Simulation summary

With r2SCAN, we obtain for the (001) facet of MnCo4Ge6 (I-42m, no. 121) (4.3 Å slab) a theoretical band gap of 0.00 eV.
With PBEsol, we obtain for the (001) surface of Ba2MgO3 (C2/c) (18.7 Å film) a theoretical band gap of 2.83 eV.
As measured, Ba2IrO4 (I4/mmm) has a band gap of 0.11 eV (film, 295 K, optical absorption edge). Calculations on the (100) facet of Ba2IrO4 (I4/mmm, no. 139) (10.0 Å slab) with SCAN+rVV10 yield a theoretical band gap of 0.00 eV.
Calculations on the (11-20) facet of Hf3NbAl2C2 (P3m1, no. 156) (6.4 Å slab) with HSE06 yield a theoretical band gap of 0.00 eV.
Calculations on ordered Al2Te0.5S2.5 (Imm2, no. 44) with PBE0 yield a theoretical band gap of 4.21 eV.
Calculations on ScNi2Pt2Au (Imm2) with HSE06 yield a theoretical band gap of 0.00 eV.
With r2SCAN, we obtain for the (100) facet of Sc2SbSe (Pnma, no. 62) (10.2 Å slab) a theoretical band gap of 0.00 eV.
With HSE06, we obtain for the (010) facet of CuP4 (P21/c, no. 14) (7.3 Å slab) a theoretical band gap of 0.00 eV.
Calculations on AuCoS2 (P63/mmc, no. 194) with HSEsol yield a theoretical band gap of 1.13 eV.
With r2SCAN, we obtain for CsTl3Cd2Ti2O8 (P-4) a theoretical band gap of 2.72 eV.
With rVV10, we obtain for a sheet of V2S (P4/nmm, no. 129) (1 monolayer) a theoretical band gap of 0.00 eV.
Calculations on Y2NbVSe8 (I-4, no. 82) with HSE06 yield a theoretical band gap of 1.00 eV.
With PBEsol, we obtain for TiAl12 (Im-3, no. 204) a theoretical band gap of 0.00 eV.
Calculations on the (11-20) facet of TaTi2SiC4 (P3m1, no. 156) (6.5 Å slab) with AM05 yield a theoretical band gap of 0.00 eV.
Calculations on the (11-20) surface of BaLaNO (R3m) (11.3 Å film) with HSE06 yield a theoretical band gap of 1.56 eV.
Calculations on the (0001) facet of Ta4Nb3 (R-3m, no. 166) (19.8 Å slab) with HSE06 yield a theoretical band gap of 0.00 eV.
When bulk Au3Cu (ordered L1_2, Pm-3m) is measured, the band gap is 0 eV (metallic, no gap). Calculations on the (11-20) surface of Au3Cu (R-3m) (8.5 Å film) with vdW-DF3-opt2 yield a theoretical band gap of 0.00 eV.
With PBEsol, we obtain for the (100) facet of CaZrP (P4/nmm, no. 129) (6.2 Å slab) a theoretical band gap of 0.00 eV.
Calculations on the (010) facet of La6NSe3S2 (C2/m, no. 12) (12.3 Å slab) with r²SCAN+D4+SOC yield a theoretical band gap of 0.00 eV.
With HISS, we obtain for a (100) film of YPd2Ga (approx. thickness 7 Å, Si instead of the outermost Ga) a theoretical band gap of 0.00 eV.
With HISS, we obtain for WMo8 (I4/mmm, no. 139) a theoretical band gap of 0.00 eV.
Calculations on MoPd5Ag2 (I4/mmm, no. 139) with optB86b-vdW yield a theoretical band gap of 0.00 eV.
As measured, In0.6Al0.4P (alloy, P63mc) has a band gap of 2.23 eV (nanostructure, 300 K, photoluminescence). With HSE06, we obtain for ordered In0.6Al0.4P (C2/m, no. 12) a theoretical band gap of 0.00 eV.
With LDA, we obtain for the (101) facet of Ca5Zn4Ga (P4/mmm, no. 123) (10.6 Å slab) a theoretical band gap of 0.00 eV.